First-principles data

Crystal & Symmetry & System & Method & Remark & Result & measured \\
\hline
LaFeRhGe$_{4}$ & Pnma & - & GGA-PBE & - & maximum site-projected spin moment 0.890 Bohr magnetons & - \\
LaNbO$_{4}$ & P-4m2 & - & revPBE & doubtful & CBM effective mass 0.69 mₑ & - \\
MgZn$_{5}$O$_{6}$ & Cm & -1.2% [100] uniaxial strain & GGA-PBE & - & longest Mg bond length in the first coordination shell 1.995 angstrom; mean strain normal to the load axis 0.412 % & - \\
MoReS$_{2}$Se$_{2}$ & P3m1 & - & r²SCAN & doubtful: it includes the strain energy of another functional's geometry & ΔH$_{f}$ -0.5 eV atom⁻¹ & - \\
zincite (ZnO) & - & - & GGA-PBEsol & without LO-TO splitting & highest Γ-point phonon frequency 531 cm⁻¹ & highest zone-centre phonon 552 cm⁻¹ (the silent B1 mode, at 10 K, by inelastic neutron scattering, on a single crystal) \\
Na$_{2}$CuF$_{4}$ & P2$_{1}$/c & - & GGA-PBEsol & - & mean atomic volume 12 Å³ per atom & volume 12.26 Å³/atom (diffraction) \\
Ge$_{2}$BiGaTe$_{5}$ & P3m1 & -3% equibiaxial strain in (0001) & rev-vdW-DF2 & - & mean atomic volume 28 Å³ per atom & - \\
NbRh & P4/mmm & - & GGA-PBEsol & - & mean atomic volume 15 Å³ per atom & volume 15.38 Å³/atom (diffraction) \\